First-principles data

When germanium-I is calculated with GFN1-xTB (tight binding), the V/N is 24 Å3/atom. Measurements on it find a volume of 22.64 Å³/atom (298 K, diffraction).
We ran GGA-PBEsol on ScMg (C2/m, No. 12) and found that its V/N is 23 Å3/atom.
We ran LDA on Ga2InAlO6 (R3, No. 146) and found that its V/N is 10 Å3/atom.
When GeSn5N8 (Pm, No. 6) is calculated with GGA-PBE, the ρ is 5.685 g/cc, the avg. NN distance rNN is 1.998 Å, the a is 8.703 Å, the b is 3.409 Å, the c-axis length is 8.803 Å and the lattice parameter β (conventional cell) is 119.5 deg.
When the (11-20) surface plane of barium disilicide (P6/mmm, No. 191) (film 8.2 angstroms in thickness) is calculated with PBE+D3(BJ), the workfunction is 3.2 eV.
When the (001) surface plane of NaCl-type tin monoselenide (film 17.8 angstroms in thickness) is calculated with LDA, the surface energy σ is 0.3 J/m2.
We ran GGA-PBEsol on VTi3O8 (C2/m, No. 12) and found that its average distance between Ti and its 6 nearest neighbours is 1.954 Å.
When the (010) surface plane of lanthanum orthoantimonate (Pbcn, No. 60) (film 19.4 angstroms in thickness) is calculated with HSE06@PBE, the theoretical Eg^dir is 4.423 eV.
When Nb2CP MAX phase is calculated with r²SCAN, the a is 3.305 Å, the c-axis length is 11.54 Å, the ρ is 6.962 g/cc, the avg. NN distance rNN is 2.315 Å and the minimum interatomic distance is 2.227 Å. In the lab, Nb2CP (P63/mmc) shows a = 3.287, c = 11.553 Å (293 K, powder XRD) and a density of 7.09 g/cm³ (theoretical density from lattice parameters).
We ran GGA-PBEsol on NaCl-type ytterbium telluride and found that its theoretical VBM–CBM gap is 0.0 eV. Experimentally, it has a band gap of 2.0 eV.
We ran LDA on Bi substituting for Te in Sn3Se2Te (P-3m1) (1 in 4) and found that its substitution energy E_sub is 0.9 eV.
When the (100) surface plane of Ga3CaSi (I4mm, No. 107) (film 6.8 angstroms in thickness) is calculated with GGA-PBE, the avg. NN distance rNN is 2.691 Å, the height difference between the highest and lowest nuclei in the film is 4.771 Å and the minimum interatomic distance is 2.495 Å.
When the (11-20) surface plane of In2CS (P3m1, No. 156) (film 3.8 angstroms in thickness) is calculated with PET-MAD-S 1.6 (machine-learned potential), the surface energy σ is 0.7 J/m2.
When the (110) surface plane of chalcopyrite copper indium sulfide (film 7.8 angstroms in thickness) is calculated with GGA-PBEsol, the surface energy σ is 0.5 J/m2.
We ran GGA-PBE on WGeSi (I4mm, No. 107) and found that its density of states within about 0.2 eV of the Fermi energy is 0.157 states/eV per atom and its average vF is 4.971 10⁵ m/s.
We ran GGA-PBE on a neutral Ta vacancy (V_Ta) in Mo4TaSc (F-43m, No. 216) (vs. pure elements, 24 atoms/cell) and found that its defect formation enthalpy ΔHf is 5.0 eV.
When WVO5 (Pmma, No. 51) is calculated with GGA-PBE, the density of states within about 0.4 eV of the Fermi energy is 0.331 states/eV per atom.
We ran PBE+D3(BJ) on a neutral S vacancy (V_S) (next to 3 Zr) in TiZrS4 (P-3m1, No. 164) (vs. pure elements, 24 atoms/cell) and found that its defect formation enthalpy ΔHf is 3.6 eV.
We ran GGA-PBE on MoTiN2 (P-6m2, No. 187) and found that its K0 is 308 GPa.
We ran PBE+D3(BJ) on a freestanding sheet of beta-gallium selenide (4L) and found that its VBM depth below vacuum is 5.2 eV. Measurements on GaSe (phase not stated) find an ionisation energy of 5.4 eV.
We ran GGA-PBEsol on the (100) surface plane of SnTiSr2O6 (I4/m, No. 87) (film 11.2 angstroms in thickness) and found that its VBM depth below vacuum is 6.3 eV.
When neutral interstitial Br (Br_i) in Bi4O4Cl3Br (Amm2, No. 38) (vs. pure elements, 24 atoms/cell) is calculated with GGA-PBE, the defect formation enthalpy ΔHf is 2.0 eV.
We ran GGA-PBEsol on bismuth disulfide (C2/m, No. 12) and found that its V/N is 23 Å3/atom.
When CaAg3 (Pm-3m) is calculated with PW91, the V/N is 21 Å3/atom.